r²SCAN+rVV10 predicts that Ni2Cu3Bi3 (C2/m) has a ΔEf of 0.04 eV per atom. As measured, MoS3 (phase not stated) has a formation enthalpy of -257.2 kJ/mol, or -0.66651 eV/atom (298 K). r²SCAN gives molybdenum trisulfide (P-1) a ΔEf of -0.73 eV per atom. r²SCAN gives Y2PaRh2 (C2/c) a ΔEf of -0.77 eV per atom. GGA-PBEsol predicts that Sc3Co3Ge2As (P-62m) has a ΔEf of -0.80 eV per atom. r²SCAN predicts that InTiWN2 (Amm2) has a ΔEf of -0.91 eV per atom. r²SCAN predicts that W2RhZn (P4mm) has a ΔEf of -0.18 eV per atom. r²SCAN+U gives NiTeO4 (P-421m) a ΔEf of -1.20 eV per atom. r²SCAN gives Sr2VO4F (C2/c) a ΔEf of -3.31 eV per atom. r²SCAN predicts that Ni2Pd3 (P4132) has a ΔEf of 0.04 eV per atom. r²SCAN+U+rVV10 gives MoNBr2 (Ama2) a ΔEf of -0.34 eV per atom. r²SCAN predicts that CaIn2TiO6 (P21) has a ΔEf of -2.57 eV per atom. r²SCAN+rVV10 predicts that PO2 (Pmn21) has a ΔEf of -1.95 eV per atom. r²SCAN+U predicts that Co3ZrO5 (Pc) has a ΔEf of -2.08 eV per atom. r²SCAN+rVV10 predicts that Bi2PtO6 (P212121) has a ΔEf of -1.01 eV per atom. r²SCAN predicts that Sr2Co2ScN3 (Cmc21) has a ΔEf of -0.88 eV per atom. r²SCAN gives HfMnZn2 (I4/mmm) a ΔEf of -0.08 eV per atom. r²SCAN gives niobium dinitride (P4/mmm) a ΔEf of -0.80 eV per atom. r²SCAN predicts that LiLaV2O6 (Cmmm) has a ΔEf of -2.90 eV per atom. r²SCAN+rVV10 predicts that MgSiO2(CO3) (C2) has a ΔEf of -2.48 eV per atom. r²SCAN+rVV10 gives NbRuWTe6 (Cm) a ΔEf of -0.22 eV per atom. In the lab, BeAl2O4 (Pnma) shows a formation enthalpy of -2301 kJ/mol, or -3.407 eV/atom (298 K, Kubaschewski's thermochemical tables). r²SCAN predicts that chrysoberyl (beryllium aluminate) has a ΔEf of -3.24 eV per atom. r²SCAN gives BaAu2NbS4 (Cm) a ΔEf of -1.10 eV per atom. r²SCAN+rVV10 predicts that AuSnF3 (P3) has a ΔEf of -2.04 eV per atom. r²SCAN gives Co3SnSi (R-3m) a ΔEf of -0.03 eV per atom.